Cs3NiCl5 (I4/mcm): calculated and measured properties

### Lattice constant a
| source | value | notes |
|---|---|---|
| GGA-PBEsol | 9.027 Å | calculated |
| expt. | 9.224 Å | 293 K, X-ray diffraction |

### Lattice constant c
| source | value | notes |
|---|---|---|
| GGA-PBEsol | 14.66 Å | calculated |
| expt. | 14.551 Å | 293 K, X-ray diffraction |